DFT results

formula, symmetry, functional, remark, cell volume per atom [Å³/atom], measured
In4NSb3, "P-4m2, tetragonal", LDA, -, 28.1, -
rock-salt SnTe, -, LDA, -, 30.8, volume = 31.45 Å³/atom (diffraction)
YTaBr7Cl, "P1, triclinic", LDA, doubtful: the cell may not be fully relaxed, 27.6, -
Ti3AlB2, "P6_3/mmc, hexagonal", PBE, -, 13.9, -